Simulation summary

* orthorhombic LuFeO3 (Pnma): r2SCAN meta-GGA theoretical band gap E_g 0.2 eV [experiment: optical gap 2.06 eV (taking the gap as direct, at an unstated temperature, from a Tauc plot of absorbance, on a powder)]
* monoclinic Cd2Hg2ZnS5 (Cm, monoclinic): r2SCAN meta-GGA theoretical band gap E_g 0.8 eV
* rhombohedral GaTe (R-3m, rhombohedral), ultrathin sheet, 3 monolayers: rVV10 theoretical band gap E_g 0.4 eV [experiment: GaTe (C2/m): band gap 1.67 eV (nanostructure, 4 layers, room-temperature photoluminescence peak)]
* trigonal IrCo3Ni2(11-20) surface (P3m1, trigonal), film thickness 3.8 Å: HISS theoretical band gap E_g 0.0 eV
* tetragonal Rb2AgBiCl6(100) surface (I4/m, tetragonal), film thickness 11.0 Å: HSE06 hybrid DFT theoretical band gap E_g 3.1 eV
* orthorhombic TaRh6Pt5(010) surface (Cmmm, orthorhombic), film thickness 5.8 Å: GGA-PBEsol theoretical band gap E_g 0.0 eV
* tetragonal YScCu(100) surface (P4/nmm, tetragonal), film thickness 11.1 Å: DFT-LDA theoretical band gap E_g 0.0 eV
* monoclinic WMoS2Te2 (P2/m, monoclinic), ultrathin sheet, layer count 1: HISS theoretical band gap E_g 1.8 eV